HSE06@PBE predicts that WSSe (space group R3m) has a calculated E_gap of 1.26 eV. In experiments on WSSe (R3m), the optical gap is 1.84 eV (film, 1 layer, photoluminescence band centre).
r2SCAN predicts that Zr4Al3C6 (space group P6_3/mmc) (P = 2.5 GPa) has a calculated E_gap of 0.00 eV.
HSE06@PBE gives a 2D sheet of HfSn2S4Se2 (+2.4% in-plane biaxial strain) a calculated E_gap of 1.45 eV.
r2SCAN predicts that beta-Cu2HgI4 (space group I-42m) (+2.4% biaxial strain in the (100) plane) has a calculated E_gap of 0.81 eV. In the lab, Cu2HgI4 (I-42m) shows a band gap of 1.96 eV (film, optical measurement).